Computed values

Within PET-OMat-S (machine-learned potential), Ti2Ag (space group I4/mmm, no. 139) (remark: without LO-TO splitting) is found to have a top zone-centre optical mode of 282 1/cm.
Within DFT-PBEsol, LiC (space group Immm, no. 71) (+1.5% biaxial strain in the (001) plane) (remark: without LO-TO splitting) is found to have a top zone-centre optical mode of 1878 1/cm. Experimentally, unstrained LiC (Immm) has a highest zone-centre phonon of 1872 cm⁻¹ (powder, Raman at room temperature).
Within PET-OMat-S (machine-learned potential), TiCuAl2 (space group R3m, no. 160) (remark: without LO-TO splitting) is found to have a top zone-centre optical mode of 334 1/cm.
CsNaGeAs2 (space group Ima2, no. 46) was studied in PET-OMat-S (machine-learned potential) (remark: without LO-TO splitting), where its top zone-centre optical mode equals 254 1/cm.
Within DFT-r2SCAN, B2 CoGa (space group Pm-3m, no. 221) (remark: without LO-TO splitting) is found to have a top zone-centre optical mode of 244 1/cm.
SrAl4 (space group I4/mmm, no. 139) (+0.8% biaxial strain in the (100) plane) was studied in DFT-r2SCAN (remark: without LO-TO splitting), where its top zone-centre optical mode equals 360 1/cm.
Ba2AgSb (space group Fm-3m, no. 225) (-0.5% biaxial strain in the (110) plane) was studied in MACE-MPA-0 (machine-learned potential) (remark: without LO-TO splitting), where its top zone-centre optical mode equals 93 1/cm.
Within DFT-PBEsol, WMoO6 (space group P4mm) (at 3 GPa) (remark: without LO-TO splitting) is found to have a top zone-centre optical mode of 1030 1/cm.
SrAu2 (space group P6/mmm) was studied in PET-OMAD-S (machine-learned potential) (remark: without LO-TO splitting), where its top zone-centre optical mode equals 129 1/cm.
Within EAM (force field), CoCu (space group P-6m2, no. 187) (remark: without LO-TO splitting) is found to have a top zone-centre optical mode of 294 1/cm.
B4AsN3 (space group P-43m, no. 215) was studied in MACE-MPA-0 (machine-learned potential) (remark: without LO-TO splitting), where its top zone-centre optical mode equals 826 1/cm.
HfZrO4 (space group P-4m2) (at 8 GPa) was studied in CHGNet 0.3.0 (machine-learned potential) (remark: without LO-TO splitting), where its top zone-centre optical mode equals 668 1/cm.
Sc3FeBC3 (space group Cm, no. 8) was studied in SevenNet-0 (machine-learned potential) (remark: without LO-TO splitting), where its top zone-centre optical mode equals 1041 1/cm.
PbSi5 (space group C2/m) was studied in PET-OMat-S (machine-learned potential) (remark: without LO-TO splitting), where its top zone-centre optical mode equals 483 1/cm.
Within DFT-PBEsol, SbAlP2 (space group Cm) (remark: without LO-TO splitting) is found to have a top zone-centre optical mode of 430 1/cm.
CdZnSeTe (space group P3m1, no. 156) (-0.5% biaxial strain in the (0001) plane) was studied in DFT-PBEsol (remark: without LO-TO splitting), where its top zone-centre optical mode equals 185 1/cm.